Within DFT-PBEsol, EuGe2-type calcium disilicide (P-3m1) is found to have a 300 K lattice-scattering resistivity in the basal plane of 18.36 μΩ-cm, a c-axis electron-phonon resistivity at 300 K of 32.95 μΩ-cm, an electron-phonon interaction constant lambda of 0.224 and a mean free path l_e of conduction electrons at 300 K of 16.04 nm. In experiments on CaSi2 (3-layer polytype, R-3m), the resistivity is 33.2 μΩ cm (polycrystal, 273 K). In experiments on CaSi2 (6-layer polytype, R-3m), the resistivity is 56 μΩ cm (single crystal, 295 K).
α-tungsten monocarbide was studied in DFT-r2SCAN, where its 300 K lattice-scattering resistivity in the basal plane equals 12.92 μΩ-cm, its c-axis electron-phonon resistivity at 300 K equals 12.65 μΩ-cm, its electron-phonon interaction constant lambda equals 0.159 and its mean free path l_e of conduction electrons at 300 K equals 25.11 nm. In experiments on WC (P-6m2), the resistivity is 20 μΩ cm (δ-WC, hexagonal) and the resistivity is 19 μΩ cm.
NaCl-type tin monoarsenide (uniaxially strained by -1% along [001]) was studied in DFT-PBEsol, where its 300 K lattice-scattering resistivity in the basal plane equals 7.503 μΩ-cm, its c-axis electron-phonon resistivity at 300 K equals 6.736 μΩ-cm, its electron-phonon interaction constant lambda equals 0.454 and its mean free path l_e of conduction electrons at 300 K equals 12.97 nm. Experimentally, unstrained SnAs (Fm-3m) has a resistivity of 50 μΩ cm (298 K) and an electron–phonon coupling constant of 0.66 (single crystal, by McMillan's formula, inverted McMillan equation from Tc and calorimetric Debye temperature).
MoAl2 (P4/mmm) was studied in DFT-PBEsol, where its 300 K lattice-scattering resistivity in the basal plane equals 18.76 μΩ-cm, its c-axis electron-phonon resistivity at 300 K equals 23.96 μΩ-cm, its electron-phonon interaction constant lambda equals 0.296 and its mean free path l_e of conduction electrons at 300 K equals 8.473 nm. As measured, MoAl2 (phase not stated) has a resistivity of 241 μΩ cm (293 K).